## HfOsSi (P-62m), +2.4% uniaxial strain along [11-20], other dimensions held
PBEsol results
remark: doubtful: the average over energy may be far from the value at the Fermi level itself, and can even change the other way
density of states within about 0.2 eV of the Fermi level: 0.444 states/eV per atom

## CoCuAl5 (Cm), -1.2% uniaxial strain along [010]
r2SCAN results
longest distance from Al to its first shell of neighbours: 3.107 Å
mean transverse strain: 0.283 %

## Hf3ZrS5Se3 (Cm)
PET-OMat-S+D3(BJ) (machine-learned potential) results
energy of formation: -1.56 eV/atom

## Ag2In (Cm), +1.2% biaxial strain in the (001) plane
PBE results
density of states within about 0.2 eV of the Fermi level: 0.254 states/eV per atom
energy relative to the unstrained cell: 1.815 meV/atom
mean in-plane stress, positive in tension: 1.145 GPa

## Sb3In2 (P-3m1)
PBE results
volume: 30.8 Å³/atom

## rhombohedral LaFeO3 (R-3c), -4.5% biaxial strain in the (0001) plane, other dimensions held
PBE results
net moment: 0.00 μB/atom
experimental value: unstrained LaFeO3 (orthorhombic perovskite, Pnma): saturation moment per atom = 0.0088 μB (single crystal, in a saturating field, weak ferromagnetic moment of canted antiferromagnet)

## ordered Mg0.5Zn0.5O (Pmn21), -1.6% uniaxial strain along [001]
PET-MAD-S 1.6 (machine-learned potential) results
energy relative to the unstrained cell: 0.998 meV/atom
uniaxial stress, positive in tension: -1.631 GPa

## Zn5SeTe4 (R3m)
Stillinger-Weber (force field) results
volume: 27.2 Å³/atom

## Rb3HI2 (P4/mmm)
HSE06@PBE results
computed band gap: 4.18 eV

## Co3Cu2 (P3m1), -2% biaxial strain in the (0001) plane
PBE results
net moment: 0.94 μB/atom

## ordered SnS1.25Se0.75 (R3m), -1.5% uniaxial strain along [1-100]
r2SCAN results
lattice constant a: 7.418 Å
lattice constant c: 18.57 Å
density: 4.862 g/cm³
mean distance to the nearest neighbour: 2.603 Å
shortest distance from Sn to its first shell of neighbours: 2.563 Å
longest distance from Sn to its first shell of neighbours: 2.711 Å

## ordered In0.2Ga0.8P (Imm2), +4.5% uniaxial strain along [100], other dimensions held
PBE results
mean electron mass: 0.07 m_e

## Ga2GeSiO7 (Cm)
PBEsol results
computed smallest direct gap: 2.800 eV

## As2AlB3N6 (P3m1), at 1 GPa
r2SCAN+D3(BJ) results
computed band gap: 0.00 eV

## ZrPtSi (Pnma), +1.8% shear strain between [001] and [010]
r2SCAN results
energy relative to the unstrained cell: 1.956 meV/atom
shear stress: 2.130 GPa

## MnGaGe (P4/nmm), -1% biaxial strain in the (100) plane
PBE results
remark: doubtful
spin polarisation near the Fermi level: -40.28 %

## InSe, sheet
LDA results
computed band gap: 1.65 eV

## L12 AuPd3 (Pm-3m)
r2SCAN results
remark: without LO-TO splitting
top optical phonon: 201 cm-1

## zinc-blende Si0.5Ge0.5 (F-43m)
WC results
hole mass (harmonic mean over directions): 0.145 m_e

## HfCrC2 (R-3m)
MACE-MPA-0 (machine-learned potential) results
energy of formation: -0.40 eV/atom

## calcium peroxide (CaO2) (I4/mmm)
PBE+D4 results
energy of formation: -1.95 eV/atom
experimental value: formation enthalpy = -157.5 kcal/mol

## MoOF2 (P4/mmm), at 3 GPa
LDA results
remark: doubtful
volume: 14.5 Å³/atom

## YGa3O6 (R3), -3% biaxial strain in the (0001) plane
r2SCAN+D3(BJ)-ATM results
computed smallest direct gap: 4.233 eV

## Sr2NiWO6 (Fm-3m), on the lattice of Ba2NiWO6
PBE0 results
largest spin moment on one atom: 1.757 μB
experimental value: unstrained Sr2NiWO6 (tetragonal B-site ordered double perovskite, I4/m): ordered moment = 1.9 μB (for Ni, 1.5 K, neutron powder diffraction)